formula, space group, system, method, remark, result, lab value
delta-NbN, -, -, SevenNet-0 (machine-learned potential), without LO-TO splitting, highest-frequency Γ mode without LO–TO splitting 412 cm^-1, -
HfWO4, P21/c, -, r2SCAN, -, "near-Fermi-level density of states (DOS, window half-width ≈ 0.4 eV) 0.551 states/eV per atom", -
ZrSn3C4, P-43m, +0.5% uniaxial deformation along [001], LDA, doubtful: it includes the strain energy of another functional's geometry, elastic strain energy 0.555 meV atom⁻¹, -
MgPb4S3Se2, Cm, shear strain of +1.5% between the [001] and [010] directions, PBE, -, effective mass of electrons 0.22 m₀, -
FeAs4, C2/c, -, PBEsol, -, cell volume per atom 17.9 A^3/atom, -
WVS2Te2, P-6m2, -, rev-vdW-DF2, -, cell volume per atom 21.0 A^3/atom, -
MgGeO3, C2/m, +2% biaxial strain parallel to (001), revPBE+D3(BJ), -, mh* (harmonic average over directions) 3.175 m₀, -
Re3Fe3Pt2, Amm2, -3% uniaxial deformation along [001], PBEsol, -, unit-cell parameter a 4.252 angstrom; lattice parameter b 5.463 angstrom; unit cell dimension c 8.967 angstrom; ρ_calc 17.80 g/cm^3; mean nearest-neighbour (NN) spacing 2.512 angstrom; shortest Pt–neighbor distance in the first coordination shell 2.556 angstrom, -
Hf2WMo2C5, R-3m, -3% biaxial strain parallel to (0001), PBE, -, "near-Fermi-level density of states (DOS, window half-width ≈ 0.2 eV) 0.466 states/eV per atom", -
Li6Hf2O7, C2/c, +3% biaxial strain in the (001) plane, PBE, -, effective mass of electrons 0.83 m₀, -
shandite-type Ni3Sn2S2, -, -, PBEsol, -, cell volume per atom 15.8 A^3/atom, volume = 16.25 Å³/atom (diffraction)
PtNi3GeSi3, Pm, -, PET-OMat-S (machine-learned potential), -, softest optical mode frequency at q = 0 (negative if unstable) 100.6 cm^-1, -